Calculated properties

[DFT (r2SCAN)] Cu3NiPd2O6 (space group I4122, no. 98): modulus of elasticity in shear = 42 GPa, Young's modulus E = 118 GPa
[r2SCAN+rVV10] ScIrSe3 (space group P21/c, no. 14), no spin: modulus of elasticity in shear = 46.1 GPa, Young's modulus E = 120 GPa
[DFT (r2SCAN)] Ba3TeO6 (space group Cc): modulus of elasticity in shear = 38 GPa, Young's modulus E = 100 GPa
[DFT (r2SCAN)] C14 MgCo2: modulus of elasticity in shear = 56 GPa, Young's modulus E = 146 GPa
[DFT (r2SCAN)] W3B2 (space group C2/m, no. 12): modulus of elasticity in shear = 163 GPa, Young's modulus E = 420 GPa
[DFT (r2SCAN)] BeGeS2Cl2 (space group I-42d, no. 122): modulus of elasticity in shear = 9 GPa, Young's modulus E = 21 GPa
[DFT (r2SCAN)] monoclinic manganese metavanadate: modulus of elasticity in shear = 44 GPa, Young's modulus E = 111 GPa
[r2SCAN+U] Ca2FeOsO6 (space group Cm, no. 8): modulus of elasticity in shear = 78 GPa, Young's modulus E = 204 GPa
[r2SCAN+U] RbNi2CoO6 (space group C2/m): modulus of elasticity in shear = 38 GPa, Young's modulus E = 98 GPa
[DFT (r2SCAN)] HfTi3N5 (space group C2/m, no. 12): modulus of elasticity in shear = 169 GPa, Young's modulus E = 415 GPa
[r2SCAN+U] Ag4NiMnAl2O8 (space group P2/m, no. 10): modulus of elasticity in shear = 52 GPa, Young's modulus E = 142 GPa
[DFT (r2SCAN)] CoNi2 (space group P-3m1, no. 164): modulus of elasticity in shear = 104 GPa, Young's modulus E = 270 GPa
[r2SCAN+U] Ba2LaMoO6 (space group C2/m, no. 12): modulus of elasticity in shear = 42 GPa, Young's modulus E = 114 GPa
[DFT (PBEsol)] Ti4Ag9C3 (space group R-3m): modulus of elasticity in shear = 58 GPa, Young's modulus E = 152 GPa
[DFT (PBEsol)] Nb5N6 (space group P63/mcm, no. 193): modulus of elasticity in shear = 170 GPa, Young's modulus E = 429 GPa
[DFT (r2SCAN)] SrRuO3 (space group Cmcm): modulus of elasticity in shear = 93 GPa, Young's modulus E = 235 GPa; vs lab value: SrRuO3 (Pnma): shear modulus = 60.1 GPa (sound velocities), Young's modulus = 161 GPa (sound velocities)